ZrVSi (P4/nmm) was studied in DFT (PBE), where its volume equals 16 Å3/atom. In experiments on it, the volume is 16.41 Å³/atom (diffraction).

Within r2SCAN+U+rVV10, trigonal RbVWBr$_6$ (P3m1, trigonal) is found to have a formation energy with respect to competing phases of 24 meV atom⁻¹.

Within DFT (r2SCAN), tetragonal AuP (I4/mmm, tetragonal) is found to have a formation energy per atom of -0.1 eV/atom.

Within PBE0, tetragonal Pb$_2$ZnF$_6$ (I4/mmm, tetragonal) is found to have a net magnetic moment μ of 0.0 μ_B/atom.

Within r2SCAN+U+rVV10, orthorhombic Mn(OH)F$_2$ (Imm2, orthorhombic) is found to have a volume of 10 Å3/atom.

cubic K$_2$ReI$_6$ (Fm$\bar{3}$m, cubic) was studied in DFT (PBE), where its formation energy per atom equals -0.6 eV/atom.

Within r2SCAN+U, orthorhombic Ba$_2$MnScO$_5$ (Pnma, orthorhombic) is found to have a calculated bandgap of 2.2 eV.

Within r2SCAN+rVV10, AlP (P-3m1) is found to have a net magnetic moment μ of 0.0 μ_B/atom.

Within HSE06 with spin-orbit coupling, AgTaO3 (R-3c) is found to have a HSE06 direct–fundamental gap difference including SOC of 0.01 eV and a decrease in the HSE06 bandgap on including SOC of 0.05 eV.

Within r2SCAN+rVV10, trigonal Ni$_2$MnS$_2$ (P$\bar{3}$m1, trigonal) is found to have a maximum on-site magnetic moment of 4.12 Bohr magnetons, a μ$_{0M}$ of 0.53 T, a magnitude of the spin polarization at the Fermi level of 66 % and an energy advantage of parallel spin alignment over the best alternative arrangement of 32 meV per magnetic atom.

tetragonal CsFe$_2$As$_2$ (I4/mmm, tetragonal) (NSP calculation) was studied in r2SCAN+rVV10, where its formation energy per atom equals -0.1 eV/atom.

Within r2SCAN+rVV10, monoclinic YAuO$_2$(SeO$_4$) (C2/m, monoclinic) is found to have a volume of 15 Å3/atom.